crystal & symmetry & case & experimental value & method & remark & result \\
\hline
BiHgBaK & F$\bar{4}$3m & - & - & HSEsol & - & calculated smallest direct gap 1.260 eV \\
Cu$_{5}$Y & F$\bar{4}$3m & - & - & DFT-PBEsol & - & density of states within about 0.2 eV of the Fermi level 0.560 states/eV per atom; Drude plasma energy (mean over directions) 3.204 eV; resistivity times mean free path, ρλ (mean over directions) 18.29 10⁻¹⁶ Ω m² \\
AuNb$_{8}$ & I4/mmm & - & - & PET-OMat-S (machine-learned potential) & - & shear modulus (Hill average) 43.23 GPa; Young's modulus (Hill average) 119.8 GPa; elastic constant C11 252.5 GPa; elastic constant C12 131.3 GPa; elastic constant C13 141.4 GPa; elastic constant C33 243.5 GPa \\
Cu$_{2}$Ru & P$\bar{3}$m1 & - & - & DFT-PBEsol & - & density of states within about 0.2 eV of the Fermi level 0.825 states/eV per atom; mean Fermi velocity 4.342 10⁵ m/s; Drude plasma energy (mean over directions) 6.859 eV; Drude plasma energy (in the basal plane) 7.394 eV; Drude plasma energy (along c) 5.637 eV; resistivity times mean free path, ρλ (mean over directions) 6.043 10⁻¹⁶ Ω m² \\
PtMgSrGe$_{2}$ & I$\bar{4}$m2 & ε$_{biax}$ = +0.75% in the (001) plane & - & r²SCAN+D3(BJ)-ATM & - & volume 20.4 Å³ per atom \\
Al$_{2}$Ga$_{3}$PSb$_{4}$ & R3m & - & - & DFT-HSE06 & - & volume 27.4 Å³ per atom \\
ScTiO & P4/nmm & - & - & DFT-HSE06 & - & bulk modulus 161 GPa \\
27R-carborundum & - & -1.5% [1$\bar{1}$00] uniaxial strain & unstrained SiC (cubic, F-43m): smallest direct gap = 6.0 eV (300 K) & optB86b-vdW & - & calculated smallest direct gap 3.189 eV \\
ordered Mg$_{0.5}$Zn$_{0.5}$O & I4$_{1}$/amd & ε$_{biax}$ = -1.5% in the (001) plane & Mg0.5Zn0.5O (alloy, P63mc): band gap = 4.5 eV (film) & DFT-PBEsol & - & calculated band gap 1.83 eV \\
InSc$_{3}$LaN$_{5}$ & Imm2 & - & - & DFT-PBEsol & - & formation energy -1.37 eV per atom \\
beta-cristobalite silicon(IV) oxide & I$\bar{4}$2d & - & SiO2 (P42/mnm): optical gap = 8.75 eV (single crystal, 290 K, optical absorption threshold) & optB88-vdW & - & calculated smallest direct gap 5.834 eV \\
CsIrS2 & R-3m & - & - & DFT-PBEsol & doubtful & density of states within about 0.2 eV of the Fermi level 0.528 states/eV per atom \\
LiLaPtSn & F-43m & - & - & DFT-PBEsol & - & hole mass (harmonic mean over directions) 0.262 m_e; shear modulus (Hill average) 40.93 GPa; Young's modulus (Hill average) 107.0 GPa; elastic constant C11 144.8 GPa; elastic constant C12 65.84 GPa \\
NiTiZr$_{2}$ & P4/mmm & - & - & DFT-HSE06 & - & density of states within about 0.2 eV of the Fermi level 0.727 states/eV per atom; mean Fermi velocity 4.230 10⁵ m/s \\
D022 ZrAl3 & I4/mmm & - & - & PET-OMat-S (machine-learned potential) & without LO-TO splitting & highest zone-center phonon 329 cm⁻¹ \\
Ba2LuAsO6 & Fm-3m & - & - & DFT-PBEsol & - & elastic Debye temperature 490.4 K \\